Calculated properties

Ru3Rh2Pt (P3m1) was studied in SevenNet-l3i5 (machine-learned potential) (remark: without LO-TO splitting), where its highest zone-center phonon frequency equals 223 cm-1.
Within PBE0-1/3, LiCuIn2Se4 (I-42m) is found to have a bulk modulus of 47 GPa.
Within GGA-PBEsol, PdIn (P63/mmc) is found to have a volume of 19.8 Å³/atom.
GaAlS2Se (Cm) was studied in HSE06 hybrid DFT, where its transverse speed of sound in a polycrystal equals 2.536 km/s and its elastic Debye temperature equals 291.9 K.
Within HSE12s, MgPb2As2 (C2/m) is found to have a density of states within about 0.4 eV of the Fermi level of 0.173 states/eV per atom.
Within DFT-LDA, NbSn3S8 (P-3m1) (at 1 GPa) (remark: without LO-TO splitting) is found to have a highest zone-center phonon frequency of 343 cm-1.
Within r2SCAN-L, Mo2MnS2Se4 (P3m1) (remark: not the ground state) is found to have a density of states within about 0.2 eV of the Fermi level of 0.307 states/eV per atom, a spin polarisation near the Fermi level of -21.47 % and a largest spin moment on one atom of 2.912 μB.
Within PET-OMat-S (machine-learned potential), LaAu2ZnGe (I-4m2) (remark: without LO-TO splitting) is found to have a highest zone-center phonon frequency of 186 cm-1.
In2GaAs2Sb (Cm) was studied in PET-OMAD-S (machine-learned potential) (remark: without LO-TO splitting), where its highest zone-center phonon frequency equals 240 cm-1.
Within Stillinger-Weber (force field), ZnS (P3m1) ((10-10) plane strained biaxially by -1%) (remark: without LO-TO splitting) is found to have a highest zone-center phonon frequency of 477 cm-1. Experimentally, unstrained ZnS (F-43m) has a highest zone-centre phonon of 278 cm⁻¹ (at 16 K, by Raman scattering).
Ba2Y2O5 (C2/m) (-3% uniaxial strain along [100]) was studied in GGA-PBEsol, where its lowest optical phonon at the zone centre (negative if imaginary) equals 87.51 cm⁻¹, its mean electronic relative permittivity equals 4.319 and its long-wavelength refractive index (mean over directions) equals 2.078.
Within HSE06 hybrid DFT, Ni2CuIn3 (P-3m1) is found to have a density of states within about 0.2 eV of the Fermi level of 0.228 states/eV per atom, a shear modulus (Hill average) of 42.62 GPa, a Young's modulus (Hill average) of 114.1 GPa, an elastic constant C11 of 184.7 GPa, an elastic constant C12 of 89.44 GPa and an elastic constant C13 of 79.97 GPa.
Within r2SCAN meta-GGA, Sr2Fe2OSe2F2 (I4/mmm) is found to have a volume of 17.3 Å³/atom.
WTiSiGe3 (Amm2) was studied in MS-B86bl, where its density of states within about 0.2 eV of the Fermi level equals 0.366 states/eV per atom.
Y5In (P4/mmm) was studied in GGA-PBEsol, where its bulk modulus equals 47 GPa.
Cu3MoN4 (Pmn2_1) was studied in r2SCAN meta-GGA, where its density equals 6.362 g/cm³, its mean distance to the nearest neighbour equals 1.903 Å, its lattice constant a equals 6.212 Å, its lattice constant b equals 5.288 Å, its lattice constant c equals 5.446 Å and its mean distance from the Cu site to its 4 nearest neighbours equals 1.975 Å.
Within SCAN, SrPbO3 (I4/mcm) is found to have a mean electron effective mass of 0.24 m_e.
GeSiC (P3m1) (-1% [0001] uniaxial strain) was studied in r2SCAN+SOC, where its computed band gap equals 0.00 eV.
Ba2LuPO6 (Fm-3m) ((001) plane strained biaxially by +1.6%) was studied in HISS+SOC, where its lowest optical phonon at the zone centre (negative if imaginary) equals 137.2 cm⁻¹.
MgZnO2 (P-4m2) (at 20 GPa) was studied in r2SCAN meta-GGA, where its volume equals 9.8 Å³/atom.
Nb3Rh (Pm-3n) was studied in PET-OMAD-S (machine-learned potential) (remark: without LO-TO splitting), where its highest zone-center phonon frequency equals 262 cm-1.
LaNiGe (P4/nmm) was studied in vdW-DF3-opt1, where its volume equals 20.2 Å³/atom.
L12 Ni3In was studied in HSE06 hybrid DFT (remark: without LO-TO splitting), where its highest zone-center phonon frequency equals 252 cm-1.
LaCo2SnSi (I4mm) (in the LaCo2SiGe lattice) was studied in HSE06 hybrid DFT, where its computed band gap equals 0.00 eV.